Task: estimate the GGA-PBE result for the Ta(Zr) defect (next to 6 N) in trigonal Zr3CN2 (P-3m1, #164) (x_Ta = 16.7%) (remark: doubtful: differences from other cells or methods may come from unequal k-meshes, smearings or other settings).
Answer: electronic density of states near the Fermi level (within about 0.4 eV) 0.304 states/eV per atom

When CdS (P63mc) is measured, the electron affinity is 4.5 eV.
Q: What does PW91 give for the (110) surface of zincblende cadmium sulfide (F-43m, #216) (4.2 Å slab)?
A: The electron affinity (EA) is 3.92 eV.

Task: estimate the GGA-PBE result for the V(Hf)^0 defect (next to 1 S, 3 Se and 2 Te) in a sheet of Hf3S2Se2Te2 (vs. pure elements, 27 atoms/cell) (remark: doubtful: it includes the strain energy of another functional's geometry).
Answer: defect formation energy 5.53 eV

When MoO3 (P21/m) is measured, a = 3.954, b = 3.687, c = 7.095 Å (on the paper's own axes). When MoO3 (orthorhombic, Pnma) is measured, the density is 4.69 g/cm³.
Q: What does r2SCAN+rVV10 give for molybdenum trioxide-II (P2_1/m, #11)?
A: The a is 3.906 Å, the b-axis lattice constant is 3.677 Å, the c lattice constant is 7.077 Å, the density is 4.839 g cm⁻³, the nearest-neighbor distance averaged over all atoms is 1.755 Å and the lattice angle β of the conventional cell is 103.6 deg.

Measurements on TlI (Cmcm) find an electron affinity of 3 eV (p-type).
Q: What does HSE06@PBE give for a two-dimensional structure of orthorhombic thallium iodide (Cmcm, #63) (3-layer-thick film)?
A: The electron affinity (EA) is 2.74 eV.

Q: What does PBE+D3(BJ) give for a two-dimensional structure of α-titanium nitride iodide (Pmmn, #59) (2-layer-thick film)?
A: The cleaving energy is 0.33 J/m^2.

Q: What does GGA-PBE give for the (11-20) surface of hexagonal TiSiC2 (P6_3mc, #186) (8.1 Å slab) (remark: doubtful: it includes the strain energy of another functional's geometry)?
A: The γ_surf is 1.97 J/m^2.

Q: What does vdW-DF-C09 give for Mo substituting for W (site 2 of 2) in NbW2ReS8 (Pmm2) (1 in 4) (remark: doubtful: it includes the strain energy of another functional's geometry)?
A: The substitution energy E_sub is -0.29 eV.

Task: estimate the GGA-PBEsol result for the (100) surface of Li2MgZrO4 (I-4m2) (8.4 Å film).
Answer: calculated minimum vertical band gap 3.835 eV

Task: estimate the DFT-LDA result for C11b Hf2Cu.
Answer: electronic density of states near the Fermi level (within about 0.4 eV) 0.558 states/eV per atom

Task: estimate the SCAN result for the (110) surface of tetragonal WGeSi (I4mm, #107) (11.5 Å slab).
Answer: work function 4.38 eV

Q: What does GGA-PBEsol give for the (010) surface of monoclinic Si2GeC (Cm, #8) (8.6 Å slab)?
A: The γ_surf is 0.77 J/m^2.